First-principles data

Q: What does r²SCAN give for YAlO3 in Pnma?
A: The atomic volume is 10 Å³ per atom.
When YAlO3 (P63/mmc) is measured, the volume is 12.34 Å³/atom (diffraction).

Q: What does HSE give for orthorhombic Rb2Cu2HfS4 in C222, No. 21 (+3% uniaxial deformation along [001])?
A: The d_max from Hf to its first coordination shell is 2.381 Å and the strain averaged over the two transverse directions is -0.578 %.

Q: What does r²SCAN give for monoclinic Cd2As3P in C2, No. 5?
A: The average distance from As to its 4 nearest neighbors is 2.569 Å and the average distance from P to its 4 nearest neighbors is 2.473 Å.

Q: What does MACE-MPA-0 (machine-learned potential) give for rhombohedral ScGaCO in R-3m, No. 166?
A: The bulk modulus K is 176 GPa.

Q: What does BEEF-vdW give for tetragonal PtPd2 in I4/mmm, No. 139?
A: The density of electronic states g(E) within roughly 0.2 eV on either side of the Fermi level is 2.232 states/eV per atom and the Fermi velocity averaged over the Fermi surface is 2.596 10⁵ m/s.

Q: What does GGA-PBEsol give for orthorhombic ruthenium monoboride in Immm, No. 71?
A: The electron-phonon coupling strength λ is 0.219 and the electron MFP at 300 K is 17.89 nm.

Task: estimate the LDA result for orthorhombic Au4SnIn in Cmmm, No. 65 (remark: doubtful: it relaxed to a cell whose proportions differ from the given one's by over 8%).
Answer: density of electronic states g(E) within roughly 0.2 eV on either side of the Fermi level 0.307 states/eV per atom

Task: estimate the vdW-DF-cx result for rhombohedral HfZrCSe in R3m, No. 160.
Answer: formation energy -1.3 eV per atom

Task: estimate the PET-OMAD-S (machine-learned potential) result for orthorhombic InAl5PAs5 in Pmm2, No. 25 (external pressure of 2 GPa).
Answer: average lattice thermal conductivity at 300 K 20.88 W/m-K and isotropic average of the lattice thermal conductivity tensor at 300 K in the absence of isotopic disorder 20.90 W/m-K

Task: estimate the HSE result for trigonal CuAsSe in P-3m1, No. 164.
Answer: density of electronic states g(E) within roughly 0.2 eV on either side of the Fermi level 0.222 states/eV per atom

Q: What does GGA-PBEsol give for tetragonal PdNi8 in I4/mmm, No. 139?
A: The polycrystalline transverse sound velocity is 3.210 km/s and the Debye temperature (elastic) is 481.7 K.

Q: What does r²SCAN+D3(BJ) give for tetragonal MgAg6Al in P4/mmm, No. 123?
A: The formation energy is -0.1 eV per atom.

Q: What does GGA-PBEsol give for Rb2AgNbO4 in I-4?
A: The electron band mass is 0.69 m₀.

Task: estimate the GGA-PBEsol result for trigonal BaMgHg2Al2 in P-3m1, No. 164.
Answer: atomic volume 24 Å³ per atom

Task: estimate the HSE result for orthorhombic barium triselenide in Cmcm, No. 63.
Answer: electron band mass 0.34 m₀

Task: estimate the r²SCAN result for monoclinic SrCa3Au4P4 in C2/m, No. 12.
Answer: atomic volume 21 Å³ per atom

Q: What does HSEsol give for tetragonal Ti6Mo2CuNi3 in I4mm, No. 107?
A: The theoretical band gap is 0.0 eV.

Task: estimate the r²SCAN+SOC result for orthorhombic Sc2HfC2 in Immm, No. 71.
Answer: atomic volume 15 Å³ per atom

Q: What does GAM give for Ca4N2ClI in R-3m?
A: The static dielectric constant is 17.

Task: estimate the r²SCAN result for trigonal Sr3S2Se in P-3m1, No. 164.
Answer: hole eff. mass (directional harmonic avg.) 0.591 m₀

Task: estimate the r²SCAN result for Fe3Al in Fm-3m.
Answer: density of electronic states g(E) within roughly 0.2 eV on either side of the Fermi level 0.945 states/eV per atom, Fermi velocity averaged over the Fermi surface 3.041 10⁵ m/s, spin polarization P close to the Fermi level -64.77 % and largest single-site spin moment (m_max) 2.666 μ_B
In the lab, it shows an ordered moment of 2.2 μB (for Fe, Fe site with eight Fe neighbours).

Task: estimate the HSE result for orthorhombic CaMgGa2Al in F222, No. 22.
Answer: theoretical band gap 0.0 eV

Task: estimate the r²SCAN result for tetragonal ZrTi2MoGe2 in P4mm, No. 99.
Answer: ρ_calc 7.118 g/cm^3, average distance from each atom to its closest neighbor 2.659 Å, unit-cell edge length a 3.677 Å, lattice parameter c 7.386 Å and mean bond length between the Mo site and its 5 nearest neighbours 2.719 Å

Q: What does SevenNet-0+D3(BJ) (machine-learned potential) give for rhombohedral B5P3Sb2 in R3m, No. 160 (biaxially strained by +1% in the (0001) plane)?
A: The ΔE vs. the undeformed cell is 2.274 meV/atom and the half-trace of the in-plane stress tensor (compression negative) is 2.568 GPa.